Calculated properties

formula; space group; system; measured; theory; remark; result
tetragonal scheelite BiVO₄; -; -; "a = 5.147, c = 11.722 Å (tetragonal scheelite type); BiVO4 (pucherite, Pbcn): density 6.63 g/cm³ (calculated from unit cell, X-ray)"; DFT (PBEsol); -; "a 5.108 Å; length of lattice vector c 11.57 Å; ρ 7.129 g/cm^3; mean nearest-neighbor separation 1.842 Å; shortest interatomic distance 1.727 Å"
ordered Zr₀.₅Ti₀.₅N; P6̄m2, hexagonal; -; -; DFT (PBEsol); -; "a 3.048 Å; length of lattice vector c 5.255 Å; ρ 6.562 g/cm^3; mean nearest-neighbor separation 2.176 Å; shortest interatomic distance 2.156 Å"
Zr₂N₂S; P6₃/mmc, hexagonal; -; a = 3.602, c = 12.817 Å (powder, diffraction); DFT-LDA; -; "a 3.571 Å; length of lattice vector c 12.62 Å; ρ 5.777 g/cm^3; mean nearest-neighbor separation 2.241 Å; shortest interatomic distance 2.108 Å"
Mg8Zn4O11Cl; P3m1; -; -; DFT (PBE); -; "a 6.192 Å; length of lattice vector c 7.672 Å"
MoReS₃Se; P3m1, trigonal; Sb-on-Se substitution, 1 out of 4; -; PBE+D3(BJ); doubtful: the cells may differ in a second way, such as a distortion that only some of them made, so their differences needn't come from the stated change; "a 3.152 Å; length of lattice vector c 12.41 Å; average bond length at the dopant site (3 nearest neighbors) 2.792 Å; lattice volume change on a per-atom basis 1.492 %"
Mg₃As₂P₄; P4̄3m, cubic; -; -; r2SCAN meta-GGA; -; "a 5.866 Å; ρ 2.852 g/cm^3; mean nearest-neighbor separation 2.522 Å; average distance between Mg and its 4 nearest neighbours 2.558 Å"
rock-salt NaF; -; -; a = 4.62 Å (298 K, x-ray diffraction), density 2.79 g/cm³ (villiaumite, cubic); DFT (PBEsol); -; "a 4.632 Å; ρ 2.806 g/cm^3; mean nearest-neighbor separation 2.316 Å; shortest interatomic distance 2.316 Å"
ZrTi₂O; Cmmm, orthorhombic; -; a = 4.838, b = 8.147, c = 6.107 Å (diffraction, on the paper's own axes); DFT (PBE); -; "a 4.931 Å; b 8.114 Å; length of lattice vector c 6.068 Å"